{"formula": "perovskite MgGeO3(0 0 1)", "case": "7.4 Å film", "xc": "WC", "valence band maximum below the vacuum level [eV]": 6.68}
{"formula": "tetragonal MnCuCdAl(1 1 0)", "sg": "P4mm", "case": "8.0 Å film", "xc": "DFT (LDA)", "magnetization M [μB per atom]": 0.79}
{"formula": "tetragonal HfTa2C3(0 0 1)", "sg": "I4/mmm", "case": "13.5 Å film", "xc": "DFT-PBEsol", "mean nearest-neighbour distance [Å]": 2.186, "slab thickness between the outermost nuclei [Å]": 11.33, "closest atom–atom distance [Å]": 2.088}
{"formula": "hexagonal TaSiC2", "sg": "P63mc", "xc": "PET-OMat-S (machine-learned potential)", "cell volume per atom [A^3/atom]": 12.4}
{"formula": "C38-type MnAlGe(1 0 0)", "case": "7.7 Å film", "xc": "DFT (LDA)", "magnetization M [μB per atom]": 0.86}
{"formula": "hexagonal CaCuP(11-20)", "sg": "P63/mmc", "case": "6.1 Å film", "xc": "SCAN", "computed electronic band gap [eV]": 0.69, "measured": "CaCuP (hexagonal, planar Cu-P sheets, P63/mmc): optical gap 2.5 eV (film, optical transmission and reflection)"}
{"formula": "Sr2SnZrO6", "sg": "I4/m", "xc": "MACE-MPA-0 (machine-learned potential)", "cell volume per atom [A^3/atom]": 14.0}
{"formula": "CuPt-ordered Ga2AsSb", "sg": "R3m", "case": "Al_Ga (next to 3 As and 1 Sb), 1 in 14", "xc": "DFT-r2SCAN", "a-axis length [Å]": 4.177, "c-axis length [Å]": 20.49, "doped-site bond distance d_avg, averaged over the 4 nearest neighbours [Å]": 2.560, "lattice volume change on a per-atom basis [%]": -0.122}
{"formula": "trigonal Pt3SSe5", "sg": "P31m", "case": "2D slab, 1 layer", "xc": "PET-OMat-S+D3(BJ) (machine-learned potential)", "cleavage energy Ecl [J/m^2]": 0.68}
{"formula": "orthorhombic PtCu4(0 0 1)", "sg": "Immm", "case": "13.0 Å film", "xc": "DFT-PBEsol", "specific surface energy [J/m^2]": 2.05}
{"formula": "monoclinic FeTi2S2Se2(0 0 1)", "sg": "C2/m", "case": "15.7 Å film", "xc": "DFT-PBEsol", "remark": "doubtful", "specific surface energy [J/m^2]": 1.37}
{"formula": "B2 CoFe(1 1 0)", "sg": "Pm-3m", "case": "4.0 Å film", "xc": "DFT-PBE", "specific surface energy [J/m^2]": 2.23}